* Co2Pt2GeSi3 (space group Pm): PBEsol heat of formation -0.65 eV per atom
* Ga2Al7P3As6 (space group Cm), -4.5% strain along [100], no Poisson relaxation: HSE06@PBE calculated direct gap E_g,dir 2.358 eV
* 2H delafossite AlCuO2: GLLB-SC calculated direct gap E_g,dir 4.268 eV
* Al4PSb3 (space group Pmm2), (001)-plane biaxial strain: +2%: PBEsol (remark: doubtful) orientationally averaged effective hole mass (harmonic average) 0.201 m₀
* YScAlN3 (space group C2/c): PET-MAD-S 1.6 (machine-learned potential) atomic volume 11.6 Å3/atom
* ZnHgS2 (space group P3m1): PBE lowest optical-branch frequency at the BZ center (negative for an imaginary mode) 38.45 1/cm
* ZnPb2Se3 (space group Immm): PBE heat of formation -0.47 eV per atom
* TiZrSe4 (space group P-4m2): PW91 (remark: doubtful: it includes the strain energy of another functional's geometry) heat of formation -0.91 eV per atom
* RuCo2NiSi4 (space group R-3m), -1.2% uniaxial strain along [11-20]: MACE-MPA-0 (machine-learned potential) energy difference ΔE with respect to the unstrained lattice 0.584 meV per atom, uniaxial stress (tension positive) -1.374 GPa
* Ga3InO6 (space group R3), biaxially strained by -2.4% in the (0001) plane, cell otherwise fixed: PBEsol energy difference ΔE with respect to the unstrained lattice 21.41 meV per atom, avg. in-plane stress (+ = tension) -13.91 GPa
* ScF3 (space group Fm-3m): PBE lowest optical-branch frequency at the BZ center (negative for an imaginary mode) -210.5 1/cm
* In2GaAl3P6 (space group Cm): GFN1-xTB (tight binding) VRH shear modulus G 32.53 GPa, Hill Young's modulus E_H 84.47 GPa
* AsSbSeTe2, sheet, +3% biaxial strain in its plane: MACE-MPA-0 (machine-learned potential) (remark: without LO-TO splitting) highest-frequency Γ mode without LO–TO splitting 193 1/cm
* In8AsPSb6 (space group Imm2): PET-OMAD-S (machine-learned potential) atomic volume 32.5 Å3/atom
* AuAgTe (space group Cmcm), -3% [001] uniaxial strain: PBEsol lattice parameter a 4.435 angstrom, lattice constant b 8.600 angstrom, length of lattice vector c 7.553 angstrom, mass density 9.970 g/cm3, ⟨d_NN⟩ 2.704 angstrom, min. Au–1NN distance 2.705 angstrom
* SnGe2SiO8 (space group C2/m), (001)-plane biaxial strain: -1%: r2SCAN atomic volume 9.5 Å3/atom
* B2 AuLi: PBE+D3(BJ) DOS within ~0.2 eV of E_F 0.256 states/eV per atom
* SnSi4Ge5 (space group Cm): PBE calculated bandgap energy 0.31 eV
* PbSi3 (space group R3m), keeping the SnSi3 lattice: PBEsol ⟨d_NN⟩ 2.396 angstrom, average Pb-site bond length (4 nearest neighbors) 2.569 angstrom
* NbPO5 (space group C2/c): WC atomic volume 12.8 Å3/atom; vs expt.: NbPO5 (P4/n): volume = 11.97 Å³/atom (diffraction)
* NbTaK2O6 (space group P4mm), +1.5% [100] uniaxial strain: PBE length of lattice vector c 8.162 angstrom, mass density 5.590 g/cm3, ⟨d_NN⟩ 2.128 angstrom, min. O–1NN distance 1.886 angstrom, largest O–ligand distance in the first coordination shell 2.039 angstrom, mean strain normal to the load axis -0.435 %
* Al3B5As8 (space group Cm): vdW-DF DOS within ~0.4 eV of E_F 0.070 states/eV per atom
* TiWO4 (space group Pmn2_1): PET-MAD-S 1.6 (machine-learned potential) bulk modulus B_0 231 GPa
* PtCo3Fe4 (space group Cmmm), -2% [010] uniaxial strain: MACE-MPA-0 (machine-learned potential) atomic volume 12.3 Å3/atom
* AuNi3In2 (space group P-6m2): MACE-MPA-0 (machine-learned potential) atomic volume 15.8 Å3/atom
* SnZrSrBaO6 (space group F-43m), (001)-plane biaxial strain: +1.6%: PBE calculated bandgap energy 4.11 eV
* NbAlO4 (space group P-4m2), at 12 GPa: PBE (remark: doubtful) effective mass of electrons 0.71 m₀
* SnTiS2Se2 (space group P3m1), keeping the HfSnS2Se2 lattice: GLLB-SC calculated direct gap E_g,dir 0.993 eV
* Cd4TeS3 (space group P-43m), +2.4% uniaxial strain along [111]: LDA atomic volume 26.7 Å3/atom
* Zn2Hf (space group Fd-3m), keeping the HfCo2 lattice: PET-OMat-S (machine-learned potential) longitudinal sound velocity v_l (polycrystalline) 5.726 km/s, polycrystalline transverse sound velocity 3.032 km/s, elastic Debye temperature θ_D 424.2 K; vs expt.: unstrained Zn2Hf (cubic Laves phase, MgCu2 type, Fd-3m): Debye temperature = 289 K (polycrystal, calorimetric, at 0 K, zero field)
* YLa3O6 (space group P3m1), -3% strain along [1-100], no Poisson relaxation: HSE06@PBE calculated bandgap energy 5.81 eV
* SnGe3Si2N8 (space group Pm), +2.4% [100] uniaxial strain: PBE+D3(BJ) (remark: doubtful) orientationally averaged effective hole mass (harmonic average) 1.775 m₀